{"formula": "Fe5CoNi2 intermetallic", "sg": "I4/mmm", "xc": "MACE-MPA-0 (machine-learned potential)", "average volume per atom [Å^3/atom]": 12}
{"formula": "AuPd3 intermetallic", "sg": "Cmmm", "xc": "optB88-vdW", "average volume per atom [Å^3/atom]": 16}
{"formula": "Cs4MgCdSn2", "sg": "Cm", "xc": "DFT-PBEsol", "average volume per atom [Å^3/atom]": 45}
{"formula": "LaMn2Si2N", "sg": "Cmmm", "case": "uniaxial strain ε = -1% along [100]", "xc": "DFT-PBEsol", "average volume per atom [Å^3/atom]": 14}
{"formula": "Ca3Sc3Sn2TaO14", "sg": "P321", "xc": "DFT-PBEsol", "average volume per atom [Å^3/atom]": 14}
{"formula": "Zr3GeAs", "sg": "Cmcm", "xc": "DFT-PBEsol", "average volume per atom [Å^3/atom]": 21}
{"formula": "Nb3Cu intermetallic", "sg": "P4/nmm", "xc": "HSE12", "average volume per atom [Å^3/atom]": 17}
{"formula": "silver indium vanadium fluoride AgInVF6", "sg": "F-43m", "xc": "LDA+U", "average volume per atom [Å^3/atom]": 16}
{"formula": "hafnium tin telluride HfSn2Te6", "sg": "C2/m", "case": "uniaxial strain ε = -1.5% along [001]", "xc": "r2SCAN+D3(BJ)", "average volume per atom [Å^3/atom]": 32}
{"formula": "Co5Pd4Ni intermetallic", "sg": "P3m1", "case": "uniaxial strain ε = +2% along [1-100]", "xc": "PET-OMat-S (machine-learned potential)", "average volume per atom [Å^3/atom]": 13}
{"formula": "V4IrNi3 intermetallic", "sg": "R-3m", "case": "under 3 GPa", "xc": "DFT-r2SCAN", "remark": "doubtful", "average volume per atom [Å^3/atom]": 12}
{"formula": "AuAg8 intermetallic", "sg": "I4/mmm", "case": "under biaxial strain of +0.5% in the (001) plane", "xc": "GFN1-xTB (tight binding)", "average volume per atom [Å^3/atom]": 19}
{"formula": "C5H13Cl3N2Mn", "sg": "P21", "xc": "HSE06+D3", "average volume per atom [Å^3/atom]": 11}
{"formula": "ordered Mg0.125Hg0.5Zn0.375S", "sg": "P3m1", "xc": "DFT-HSE06", "average volume per atom [Å^3/atom]": 23}
{"formula": "CO2", "sg": "P4_2/mnm", "xc": "vdW-DF-cx", "average volume per atom [Å^3/atom]": 16, "experiment": "CO2 (Pa-3): volume 14.82 Å³/atom (150 K, diffraction)"}
{"formula": "lanthanum platinum boride LaPt3B", "sg": "P4mm", "xc": "DFT-PBEsol", "average volume per atom [Å^3/atom]": 16}